* Li$_{2}$BaCaP$_{2}$ (space group P-3m1): PBE0 calculated E$_{gap}$ 2.04 eV
* PtSnS (space group Pca2$_{1}$): PET-MAD-S 1.6 (machine-learned potential) atomic volume 19.5 Å^3/atom
* Ti$_{3}$TaC$_{2}$ (space group R-3m): MACE-MPA-0 (machine-learned potential) second-order elastic constant C$_{44}$ 24.35 GPa, Poisson's ratio from the Hill-averaged bulk and shear moduli 0.349, polycrystalline longitudinal sound velocity 5.678 km/s, polycrystalline transverse sound velocity 2.738 km/s, θ$_{D}$ from the mean sound velocity 386.5 K
* MgLiVO$_{4}$ (space group Cmcm), under an applied pressure of 10 GPa: PBEsol atomic volume 9.8 Å^3/atom [expt.: MgLiVO4 (Cmcm) at ambient pressure: volume = 10.80 Å³/atom (293 K, diffraction)]
* Al5P2As2Sb (space group I-4m2): PET-OMat-S (machine-learned potential) lowest ω$_{opt}$(Γ) (< 0 if imaginary) 60.63 cm^-1, direction-averaged lattice contribution to the thermal conductivity at 300 K 27.11 W/m·K, lattice thermal conductivity κ$_{⊥}$ (normal to c) at 300 K 33.02 W/m·K, mean phonon thermal conductivity κ$_{ph}$ at 300 K, excluding phonon-isotope scattering 27.32 W/m·K
* WPtCu (space group P4/nmm): LDA average DOS within approximately ±0.2 eV of the Fermi level 0.470 states/eV per atom
* Zr$_{3}$S$_{2}$Se$_{2}$Te$_{2}$ (space group C2/m): HSE06+D3(BJ) atomic volume 24.8 Å^3/atom
* Ca$_{4}$SnTe$_{5}$ (space group I4/mmm): r²SCAN+SOC (remark: doubtful: it includes the strain energy of another functional's geometry) formation enthalpy -1.57 eV per atom